Computed values

Compound; Space group; Case; Theory; Remark; Result; observed
NaInSe2; R-3m, #166; -; PW91; -; "computed widest band gap in the vicinity of the Fermi level 1.133 eV; computed energy gap between occupied and unoccupied states 1.133 eV"; -
HfTiCo2Sb2; R3m; Sc substituting for Ti, 14.3% Sc; PBEsol; -; "computed widest band gap in the vicinity of the Fermi level 1.108 eV; computed energy gap between occupied and unoccupied states 0.000 eV"; -
HfSn3O8; Cmmm; -; PBE; -; "computed widest band gap in the vicinity of the Fermi level 1.624 eV; computed energy gap between occupied and unoccupied states 1.624 eV"; -
ordered Hf0.25Zr0.75O2; Amm2, #38; neutral v_Zr (site 2 of 2), simulation box of 24 atoms; LDA; -; "computed widest band gap in the vicinity of the Fermi level 3.351 eV; computed energy gap between occupied and unoccupied states 0.000 eV"; -
HfZr2SiO8; I-4, #82; neutral v_Zr (4-fold site), simulation box of 24 atoms; LDA; -; "computed widest band gap in the vicinity of the Fermi level 3.740 eV; computed energy gap between occupied and unoccupied states 0.017 eV"; -
In2Ga4P3As3; P1, #1; Si_In (next to 1 As and 3 P), sublattice concentration 1/6; PBEsol; -; "computed widest band gap in the vicinity of the Fermi level 0.410 eV; computed energy gap between occupied and unoccupied states 0.000 eV"; -
InGaAlAs3; Cm; neutral In-on-Al antisite (site 2 of 2), 36-atom cell; HSEsol; -; "computed widest band gap in the vicinity of the Fermi level 1.428 eV; computed energy gap between occupied and unoccupied states 1.428 eV"; -
zinc-blende cadmium sulfide; F-43m, #216; neutral Cd_i, simulation box of 32 atoms; HSE06@PBE; -; "computed widest band gap in the vicinity of the Fermi level 1.391 eV; computed energy gap between occupied and unoccupied states 1.028 eV"; undoped CdS (zincblende, F-43m): band gap = 2.4 eV (300 K, direct)
ordered Sn0.5Si0.5O2; Cmmm, #65; -; WC; -; "computed widest band gap in the vicinity of the Fermi level 1.957 eV; computed energy gap between occupied and unoccupied states 1.957 eV"; -
ScYSi2O7; C2; -; HSEsol; -; "computed widest band gap in the vicinity of the Fermi level 6.609 eV; computed energy gap between occupied and unoccupied states 6.609 eV"; -
Cd2HgSeTe2; P3m1, #156; Bi_Se, sublattice concentration 1/4; HSE06; doubtful: the moment doesn't fit the electron count, so bands are partly filled on this k-mesh; "computed widest band gap in the vicinity of the Fermi level 0.377 eV; computed energy gap between occupied and unoccupied states 0.000 eV; cell spin magnetic moment 0.503 μ_B; maximum local spin moment 0.140 μ_B"; -
willemite-II Si3N4; I-43d; -; HSE06; -; "computed widest band gap in the vicinity of the Fermi level 5.418 eV; computed energy gap between occupied and unoccupied states 5.418 eV"; Si3N4 (Fd-3m): band gap = 5.05 eV
Al4TeSeS2; -; neutral Te vacancy in a sheet, 32-atom cell; PBEsol; -; "computed widest band gap in the vicinity of the Fermi level 1.347 eV; computed energy gap between occupied and unoccupied states 1.347 eV"; -
rhombohedral germanium selenide; -; neutral v_Se, simulation box of 32 atoms; PBEsol; -; "computed widest band gap in the vicinity of the Fermi level 0.266 eV; computed energy gap between occupied and unoccupied states 0.266 eV"; undoped GeSe (orthorhombic): band gap = 1.2 eV (approximate value)
defect chalcopyrite CdAl2Te4; I-4; Au substituting for Cd, 1 in 5; HSE06; -; "computed widest band gap in the vicinity of the Fermi level 1.603 eV; computed energy gap between occupied and unoccupied states 0.255 eV; cell spin magnetic moment 1 μ_B; maximum local spin moment 0.145 μ_B"; -
ordered GaSe0.625S0.375; P3m1, #156; -; PBE+D3(BJ); -; "computed widest band gap in the vicinity of the Fermi level 1.000 eV; computed energy gap between occupied and unoccupied states 1.000 eV"; -